cinnabar-type HgO, +1.5% equibiaxial strain in (10-10) / PBEsol+D3 / computed lowest direct bandgap 1.617 eV
Pb7S5Se2 in C2/m, +1.5% equibiaxial strain in (001) / HSE03+SOC (remark: doubtful: the gap is so narrow that the bands may be crossed or inverted) / computed lowest direct bandgap 0.249 eV
Ba2SrI6 (barium strontium iodide) in P-62m / WC / computed lowest direct bandgap 2.788 eV
C3HITe3 in P21/c, under 4 GPa / HSE06+D3(BJ) / computed lowest direct bandgap 1.418 eV
Y4Hf3Zr3O18 (yttrium hafnium zirconium oxide) in Cm, under 2.5 GPa / hybrid DFT (HSE06) / computed lowest direct bandgap 4.521 eV / directional harmonic mean hole mass ⟨1/m_h*⟩⁻¹ 1.289 m_e
CuIn3P2Te2 in P-4m2 / PBE0 / computed lowest direct bandgap 1.226 eV
SrNiH6 (strontium nickel hydride) in R-3m / DSH / computed lowest direct bandgap 4.361 eV / optical transition energy (median) 7.089 eV
PbSnO3 (lead tin oxide) in R-3 / GW (G0W0@r2SCAN) / computed lowest direct bandgap 4.581 eV [experiment: PbSnO3 (Fd-3m): band gap 2.8 eV (powder, UV-vis diffuse reflectance)]
F4H2InK3 in C2/m / DFT (PBEsol) / computed lowest direct bandgap 5.063 eV
BeGe2MgP4 in I-4 / hybrid DFT (HSE06) / computed lowest direct bandgap 2.018 eV / directional harmonic mean hole mass ⟨1/m_h*⟩⁻¹ 0.321 m_e
BaSiH6 in Fm-3m / hybrid DFT (HSE06) / computed lowest direct bandgap 4.233 eV
NaLi2AcBi2 intermetallic in P-3m1, with the lattice vectors of NaLi2AcSb2 / DFT (r2SCAN) / computed lowest direct bandgap 1.203 eV
Ga2Al4N3P3 in Cm, +2% biaxial strain in the (100) plane / hybrid DFT (HSE06) / computed lowest direct bandgap 1.287 eV / E_strained − E_unstrained 9.445 meV atom⁻¹ / average in-plane normal stress (+ tensile, − compressive) 4.950 GPa
h-BN in P63/mmc, +1.5% uniaxial strain along [1-100] / DFT-LDA / computed lowest direct bandgap 3.373 eV [experiment: BN (hexagonal layered, P63/mmc): smallest direct gap 6.36 eV (film, 300 K, photocurrent excitation spectroscopy)]
In2SSe2 in R3m / r2SCAN+rVV10 / computed lowest direct bandgap 0.829 eV
Ba2Ca2AsBiS in I4mm, on the lattice of Ba2Ca2SbBiS / HSE03 / computed lowest direct bandgap 0.944 eV
CaHLi2P in Cmcm, with the lattice vectors of Li2SrPH / hybrid DFT (HSE06) / computed lowest direct bandgap 2.102 eV
BrCl3O4Pb4Sr2 in P1, -2% equibiaxial strain in (001) / GW (G0W0@r2SCAN) / computed lowest direct bandgap 3.459 eV
Mg2PbHg4Se7 (magnesium lead mercury selenide) in R3m / hybrid DFT (HSE06) / computed lowest direct bandgap 0.686 eV
KInS (potassium indium sulfide) in Cmcm / DFT (PBEsol) (remark: doubtful: the gap is so narrow that the bands may be crossed or inverted) / computed lowest direct bandgap 0.266 eV
Sc6WO12 (scandium tungsten oxide) in R-3, uniaxially strained by +2% along [1-100], zero transverse strain / DFT (r2SCAN) / computed lowest direct bandgap 3.662 eV
InGa6As7 in R3 / hybrid DFT (HSE06) / computed lowest direct bandgap 1.103 eV / directional harmonic mean hole mass ⟨1/m_h*⟩⁻¹ 0.121 m_e
Cd3AsCl3 in Pm / DD-PBE0 / computed lowest direct bandgap 2.293 eV
As2Ge in Pbam / HSE06+D3(BJ) / computed lowest direct bandgap 1.115 eV [experiment: band gap 1.06 eV (orthorhombic As2Ge type)]
Ca2LaNaSe4 (calcium lanthanum sodium selenide) in Cmmm, with the lattice vectors of Ca2LaAgSe4 / hybrid DFT (HSE06) / computed lowest direct bandgap 2.820 eV / directional harmonic mean hole mass ⟨1/m_h*⟩⁻¹ 0.615 m_e
pyrite N2Pt, +1.6% equibiaxial strain in (001) / hybrid DFT (HSE06) / computed lowest direct bandgap 2.467 eV / directional harmonic mean hole mass ⟨1/m_h*⟩⁻¹ 0.256 m_e / E_strained − E_unstrained 12.87 meV atom⁻¹ / average in-plane normal stress (+ tensile, − compressive) 13.57 GPa
Ge2SeSn2Te3 in C2/m / B1WC (remark: doubtful) / computed lowest direct bandgap 0.524 eV
stannite-type Cu2GeS4Zn / hybrid DFT (HSE06) / computed lowest direct bandgap 1.770 eV [experiment: band gap 2.25 eV (stannite, 300 K, direct)]
Ag5K7O16Sb4 in P2 / r2SCANh / computed lowest direct bandgap 2.518 eV
Br2K4O in I4/mmm, uniaxially strained by +3% along [110], zero transverse strain / HSE06@PBE / computed lowest direct bandgap 2.478 eV
Cd5Hg2Te7 (cadmium mercury telluride) in R3m, -1.5% equibiaxial strain in (0001) / vdW-DF-C09 / computed lowest direct bandgap 0.162 eV
YGaF6 (yttrium gallium fluoride) in Fm-3m / DFT (PBEsol) / computed lowest direct bandgap 6.686 eV